Calculations on a (010)-oriented surface of La$_2$AlSi (space group Pmc2$_1$) (12.1 Å film) with rev-vdW-DF2 yield a near-Fermi-level density of states (DOS, window half-width ≈ 0.2 eV) of 1.171 states/eV per atom. Calculations on the neutral Zn vacancy (VZn) in Zr$_6$FeZn (space group C2/m) (32-atom cell) with PBEsol+DMFT yield a max. long-lived d moment (PM state) of 0.690 μB and a maximum instantaneous local moment of a d shell of 1.857 μB. Calculations on LiZn$_2$GaSe$_4$ (space group I-42m) with DFT-HSE06 yield a harmonic mean of the directional hole effective masses of 0.446 m₀. Calculations on ordered Hf$_{0.5}$Zr$_{0.5}$In$_{0.5}$Al$_{0.5}$ (space group P4mm) with DFT-r2SCAN yield a unit-cell parameter a of 3.054 Å and a c lattice constant of 8.687 Å. Calculations on the neutral Zr vacancy (VZr) (10-fold site) in ZrSb (space group Cmcm) (36-atom cell) with DFT-PBEsol yield a near-Fermi-level density of states (DOS, window half-width ≈ 0.4 eV) of 0.666 states/eV per atom. With DFT-HSE06, we obtain for a (100)-oriented surface of Ba$_2$TiSe$_4$ (space group I4/mmm) (7.4 Å film) (remark: doubtful: it includes the strain energy of another functional's geometry) a surface energy of 0.4 J/m2. With DFT-HSE06, we obtain for Si replacing Pd (SiPd) in CsCl-type PdCu (1 in 16) a near-Fermi-level density of states (DOS, window half-width ≈ 0.4 eV) of 0.212 states/eV per atom. With SOGGA, we obtain for LaRu (space group P6$_3$/mmc) (remark: doubtful: it includes the strain energy of another functional's geometry) a formation energy from the elements of 0.0 eV/atom. Calculations on a neutral In-on-La antisite (InLa) in LaInO (space group P4/nmm) (24-atom cell) with DFT-r2SCAN yield a near-Fermi-level density of states (DOS, window half-width ≈ 0.4 eV) of 0.358 states/eV per atom. Calculations on a (010)-oriented surface of Cd$_3$O$_2$S (space group Cc) (17.0 Å film) with DFT-HSE06 yield a calculated bandgap energy of 1.5 eV. With DFT-PBEsol, we obtain for As substituting for O in delafossite YCuO2 (space group R-3m) (1 in 14) a total spin magnetic moment of the cell of 1 μB and a largest atomic spin magnetic moment of 0.206 μB. Calculations on a (110)-oriented surface of stishovite (silicon dioxide) (8.9 Å film) with DFT-r2SCAN yield a conduction band minimum below the vacuum level of 3.6 eV. Measurements on SiO2 (amorphous) find an electron affinity of 0.9 eV (298 K). With DFT-r2SCAN, we obtain for Au substituting for Cu (site 4 of 4) in Ag2Cu2Al (space group P3m1) (6.25% Au) a near-Fermi-level density of states (DOS, window half-width ≈ 0.4 eV) of 0.261 states/eV per atom. With r2SCAN+rVV10+SOC, we obtain for a sheet of 14H polytype of lead(II) iodide (3 layers) a calculated smallest direct gap of 1.852 eV. As measured, PbI2 (R-3m) has a band gap of 2.98 eV (film, 1 layer, scanning tunnelling spectroscopy). Calculations on Nb substituting for Ti in TiRhZn (space group P-3m1) (1 in 12) with DFT-HSE06 yield a near-Fermi-level density of states (DOS, window half-width ≈ 0.4 eV) of 0.425 states/eV per atom. With DFT-r2SCAN, we obtain for a (010)-oriented surface of barium metavanadate (space group C2/m) (3.7 Å film) a conduction band minimum below the vacuum level of 4.1 eV.